DFT results

formula; symmetry; case; theory; remark; result; observed
Zn2SeTe; P3m1; (11-20)-oriented surface, 8.3 Å thick; PBEsol; -; theoretical E_gap 1.94 eV; bulk ZnSe0.5Te0.5 (alloy, F-43m): band gap 2.3 eV
t-Te; -; -; PBEsol; -; average volume per atom 31.7 Å³ per atom; volume 33.77 Å³/atom (diffraction)
zinc-blende ZnS; F-43m; -; PET-OMat-S (machine-learned potential); -; bulk modulus K 69 GPa; bulk modulus 75.2 GPa (sphalerite)
ZrSSe; P-3m1; atomically thin sheet, 1 ML; PBE+D3(BJ); -; ionisation energy 5.80 eV; -
3R-Nb2CS2; -; atomically thin sheet, 3 monolayers; rev-vdW-DF2; -; density of states N(E) averaged over approximately EF ± 0.2 eV 0.316 states/eV per atom; -
Cs3CuAu2Zr3N6; C222; -; PBEsol; -; average volume per atom 20.6 Å³ per atom; -
B2 HfCo; -; Sc incorporated on the Hf sublattice (ScHf), 1-in-16 replacement; PBEsol; not the ground state; "a-axis length 3.105 Å; mean distance between the dopant and its 8 nearest neighbours 2.731 Å; per-atom volume change ΔV/V0 -0.013 %"; -
Pt3Te2Se2S2; P1; -; r2SCAN; doubtful: it includes the strain energy of another functional's geometry; E_form -0.39 eV/atom; -
MgZnO2; I4_1/amd; (001)-oriented surface, 4.3 Å thick; LDA; doubtful: it includes the strain energy of another functional's geometry; surface formation energy 1.24 J m⁻²; -
rock-salt ZrN; Fm-3m; -; revPBE; -; density of states N(E) averaged over approximately EF ± 0.4 eV 0.328 states/eV per atom; -
WMo3S8; Pmm2; Se substituting for S (site 3 of 4), 1 in 16; r2SCAN+D3(BJ)-ATM+SOC; doubtful: it includes the strain energy of another functional's geometry; substitution energy E_sub 0.54 eV; -
Al2S3; R-3c; (0001) surface, 10.9 Å film; WC; doubtful: it includes the strain energy of another functional's geometry; surface formation energy 0.27 J m⁻²; -
HfTiS4; Cmmm; (010) surface, 8.4 Å film; HSE06; -; theoretical E_gap 1.33 eV; -
TaNbC2; P-6m2; (11-20)-oriented surface, 7.8 Å thick; MACE-MPA-0 (machine-learned potential); -; surface formation energy 2.73 J m⁻²; -
ScRuFe2O6; R3; -; PBE; doubtful; "a-axis length 5.115 Å; lattice parameter c 14.28 Å"; -
InGa4As4Sb; R3m; (11-20)-oriented surface, 4.1 Å thick; PBEsol; -; "⟨dNN⟩ 2.446 Å; film thickness (nucleus to nucleus) 2.941 Å; minimum nearest-neighbour distance 2.397 Å"; -